r2SCAN+rVV10 predicts that SiNBr (space group Pca2₁) has a frequency of the lowest-lying optic mode at the zone centre of 60 1/cm. r2SCAN+rVV10 gives K₃SeBr (space group R3c) a calculated smallest direct gap of 2.11 eV. r2SCAN meta-GGA gives Zr5Bi3Se (space group P63/mcm) a heat of formation of -0.67 eV/atom. r2SCAN meta-GGA predicts that InGa₃Se₆ (space group P1) (gap: HSE06, wavelength: 1550, thickness: 500) has a calculated Kane energy parameter of the lowest vertical band-to-band transition of 2.32 eV. r2SCAN+D4 predicts that WO₂(SO₄) (space group Pc) has a crystal density of 4.45 g/cc and an E_hull (compound itself excluded from the hull) of 31 meV atom⁻¹. r2SCAN meta-GGA predicts that Sc2AlB6 (space group P6/mmm) has a calculated bandgap of 0.00 eV. r2SCAN meta-GGA predicts that YAg₃Zn₂ (space group P6/mmm) has a magnetic moment per atom of 0.00 μB per atom. r2SCAN meta-GGA predicts that La₂BiO₄Cl (space group P4mm) has a crystal density of 6.51 g/cc, an E_hull (compound itself excluded from the hull) of 5 meV atom⁻¹ and a cohesive energy (E_coh) of 5.75 eV/atom. r2SCAN meta-GGA gives InGaTe₂ (space group R3m) a V/N of 34.6 A^3/atom. a model fitted to full electron-phonon transport (PBEsol, on bands fitted to HSE06's) gives BaCdAsI (space group P-3m1) (carriers: electrons) an n-type PF_max (averaged over directions, model fitted to full electron-phonon matrix elements) of 8.9 μW/(cm K²). HSE06 hybrid DFT predicts that TeO₂ (space group P2₁/c) has a calculated smallest direct gap of 3.25 eV. Measurements on TeO2 (alpha-TeO2 (paratellurite), P41212) find a smallest direct gap of 3.79 eV (powder, diffuse reflectance spectroscopy). a learned potential, on a structure that the potential relaxed and DFT didn't gives Nb₈RhIn (space group P4/m) a volume of the MLFF-optimized structure without DFT optimization of 17.70 A^3/atom, an E_f (MLIP energy and geometry, not DFT-relaxed) of -0.091 eV/atom and a machine-learned force field energy above the hull of competing phases (MLFF-optimised geometry, not optimised by DFT) of 66 meV atom⁻¹.